Calculated properties

r2SCAN+rVV10 run on Nd₂(C₄H₄O₄)₂(C₂O₄)·2H₂O in P-1 finished: average volume per atom = 9.7 Å^3/atom; vs expt.: volume = 10.14 Å³/atom (291 K, diffraction)
r2SCAN meta-GGA run on LaTaSi in P4/nmm finished: average volume per atom = 23.3 Å^3/atom
r2SCAN meta-GGA run on Ti6PtSb in Pm-3, (111) surface finished: vacuum work function = 3.51 eV
r2SCAN with independent particles and HSE06's gap, where absorption reaches 1 per μm run on Cu₂CdSiSe₄ in Pmn2₁, gap: HSE06, wavelength: 589, thickness: 500 finished: E(α = 1 μm⁻¹) = 1.73 eV
r2SCAN+rVV10 run on Ta₄Ni₃ in P6/mmm (remark: the magnetic order is undecided) finished: largest atom-resolved magnetic moment = 0.16 μ_B, magnetization = 0.00 T, magnitude of the spin polarization at the Fermi level = 0.00 %, energy gain of the FM state over the most stable alternative spin configuration = -2 meV per magnetic atom
r2SCAN+rVV10 run on AgMg2InS4 in Cm finished: calculated E_g = 1.04 eV
DFT (PBEsol) run on ordered Hf₀.₈Zr₀.₂N in I4/m finished: net spin moment = 0.00 μB per atom
HSE06 hybrid DFT run on ZnP4 in P41212 finished: calculated E_g = 1.50 eV
r2SCAN meta-GGA run on AlSiP₃ (012) surface in Pnma (remark: may be polar) finished: γ_surf = 0.88 J m⁻²
r2SCAN+rVV10 run on pyrite-type magnesium fluoride (201) surface finished: γ_surf = 0.99 J m⁻²
r2SCAN meta-GGA run on B2 TmIr (211) surface finished: vacuum work function = 3.37 eV
r2SCAN meta-GGA run on Mg₈Au₆Al in R-3 finished: ΔH_f = -0.54 eV atom⁻¹